DFT results

1. tetragonal KInSe2 (space group I-42d): GGA-PBEsol E_form -0.85 eV per atom
2. rhombohedral CaTiH4 (space group R-3m): HSE E_form -0.46 eV per atom
3. trigonal NiTi (space group P31m), under uniaxial strain of -1% in the [0001] direction: EAM (force field) (remark: doubtful) V/N 14.1 Å³ per atom; vs observed: unstrained NiTi (P21/m): volume = 13.69 Å³/atom (diffraction)
4. D024 TiPt3 (space group P63/mmc): SCAN near-Fermi-level density of states (DOS, window half-width ≈ 0.4 eV) 0.517 states/eV per atom
5. tetragonal Mg4Pt3Cd (space group P4/mmm): PET-OMat-S (machine-learned potential) min. optical phonon freq. at Γ (imag. as negative) 65.97 cm^-1
6. monoclinic Pb2Te5 (space group C2/m): GGA-PBEsol near-Fermi-level density of states (DOS, window half-width ≈ 0.2 eV) 0.141 states/eV per atom
7. tetragonal Nb5Au3 (space group P4/mmm): r²SCAN near-Fermi-level density of states (DOS, window half-width ≈ 0.2 eV) 0.678 states/eV per atom, C11 266.6 GPa, C12 126.4 GPa, C13 156.1 GPa, C33 283.5 GPa, C44 80.16 GPa
8. orthorhombic Ni3Se2 (space group Cmcm): PBEsol+DMFT maximum long-time d-shell magnetic moment in the paramagnetic phase 0.198 μ_B, largest instantaneous d-shell magnetic moment 1.027 μ_B, quasiparticle mass enhancement 1/Z 1.725
9. monoclinic CoNb2O6 (space group C2/m): PET-OMat-S (machine-learned potential) min. optical phonon freq. at Γ (imag. as negative) -84.15 cm^-1
10. tetragonal TiFe2In (space group P4/mmm), +−+− spin arrangement: HSE near-Fermi-level density of states (DOS, window half-width ≈ 0.4 eV) 0.506 states/eV per atom, largest on-site spin moment 2.711 μ_B
11. orthorhombic Mn2Fe3Pt2Ni (space group Pmm2): SevenNet-0 (machine-learned potential) (remark: not the ground state; doubtful: it relaxed to a cell whose proportions differ from the given one's by over 8%; without LO-TO splitting) top zone-centre optical mode 244 cm^-1
12. Bi4SnSe4 (space group C2/m), on the lattice of Bi4SnTe4: r²SCAN mean NN distance 2.848 Å, first-shell ⟨d⟩ at the Se site 3.109 Å